{"compound": "Zr4CuAg", "space_group": "P4/mmm, No. 123", "system": "on the lattice of Zr4AuAg", "method": "optB86b-vdW", "density of states within about 0.2 eV of the Fermi level [states/eV per atom]": 0.743}
{"compound": "ZrGeO4 (zirconium germanate)", "space_group": "Cmmm, No. 65", "system": "-1.5% uniaxial strain along [100]", "method": "SevenNet-l3i5 (machine-learned potential)", "volume [Å³/atom]": 11.4, "experiment": "unstrained ZrGeO4 (I41/a): volume = 10.41 Å³/atom (diffraction)"}
{"compound": "Cd5ZnS4Te2", "space_group": "P3m1, No. 156", "method": "PBEsol", "shear modulus (Hill average) [GPa]": 15.28, "Young's modulus (Hill average) [GPa]": 41.80, "elastic constant C11 [GPa]": 71.59, "elastic constant C12 [GPa]": 42.71, "elastic constant C13 [GPa]": 39.27, "elastic constant C33 [GPa]": 92.46}
{"compound": "Ba3S2Se", "space_group": "P-3m1, No. 164", "method": "HISS+SOC", "theoretical smallest direct gap [eV]": 3.260}
{"compound": "Li2SrTiO4", "space_group": "I-42m, No. 121", "method": "PBEsol+D3(BJ)", "hole mass (harmonic mean over directions) [m_e]": 2.605, "shear modulus (Hill average) [GPa]": 43.33, "Young's modulus (Hill average) [GPa]": 112.6, "elastic constant C11 [GPa]": 199.9, "elastic constant C12 [GPa]": 59.37}
{"compound": "MgZn2F6", "space_group": "P-31m, No. 162", "system": "at 16 GPa", "method": "r²SCAN+D4", "static dielectric constant": 6.9}
{"compound": "NiAlGa", "space_group": "Amm2, No. 38", "method": "PBEsol+DMFT", "largest lasting moment of a d shell in the paramagnet [μB]": 0.038, "largest instantaneous moment of a d shell [μB]": 0.960, "mass enhancement of the quasiparticles": 1.104}
{"compound": "ScNbO4", "space_group": "Pnc2", "method": "PBEsol", "lowest optical phonon at the zone centre (negative if imaginary) [cm⁻¹]": 148.0}
{"compound": "Rb3P", "space_group": "P63/mmc", "method": "r2SCAN", "theoretical band gap [eV]": 0.22}
{"compound": "TaBTe", "space_group": "R-3m", "method": "BEEF-vdW", "density of states within about 0.2 eV of the Fermi level [states/eV per atom]": 0.168}
{"compound": "Y4PdZn2Al", "space_group": "R-3m, No. 166", "method": "r2SCAN", "phonon-limited resistivity at 300 K [μΩ cm]": 42.6}
{"compound": "Mg3HgS2Se2", "space_group": "R3m, No. 160", "system": "on the lattice of Cd3HgS2Se2", "method": "WC", "theoretical band gap [eV]": 0.92}
{"compound": "YB2C2", "space_group": "P4/mbm, No. 127", "method": "LDA", "theoretical band gap [eV]": 0.00, "experiment": "band gap = 0 eV (a metal, no gap)"}
{"compound": "Mg2NiAg", "space_group": "P4/mmm, No. 123", "method": "SCAN+rVV10", "formation energy [eV/atom]": -0.20}
{"compound": "KCaScF6", "space_group": "P-6, No. 174", "method": "PET-MAD-S 1.6 (machine-learned potential)", "volume [Å³/atom]": 12.2}
{"compound": "Zr2SiGeO8", "space_group": "I-4m2, No. 119", "method": "HLE17", "theoretical band gap [eV]": 4.90}
{"compound": "SrZnGeS4", "space_group": "I-4, No. 82", "method": "r2SCAN", "lowest optical phonon at the zone centre (negative if imaginary) [cm⁻¹]": 87.89, "mean electronic relative permittivity": 4.945, "long-wavelength refractive index (mean over directions)": 2.224, "birefringence (extraordinary less ordinary index)": -0.073}
{"compound": "Rb2Po", "space_group": "I4/mmm, No. 139", "method": "r2SCAN", "volume [Å³/atom]": 55.6}
{"compound": "Ag2In", "space_group": "R3m", "method": "BEEF-vdW", "formation energy [eV/atom]": 0.04}
{"compound": "BaNi3Li2", "space_group": "P6/mmm", "method": "rev-vdW-DF2", "volume [Å³/atom]": 15.7}
{"compound": "Ba4B2O6BrCl", "space_group": "P3m1", "method": "HSE06", "theoretical band gap [eV]": 4.91}
{"compound": "Pb5Si3", "space_group": "Cm", "system": "on the lattice of Sn5Si3", "method": "PBEsol", "theoretical band gap [eV]": 0.00}
{"compound": "TaNb4Mo", "space_group": "Cmmm, No. 65", "system": "-2% uniaxial strain along [100]", "method": "PBEsol", "volume [Å³/atom]": 17.0}
{"compound": "NiMoO3", "space_group": "R-3", "system": "-2% biaxial strain in the (0001) plane", "method": "PBEsol", "volume [Å³/atom]": 9.7}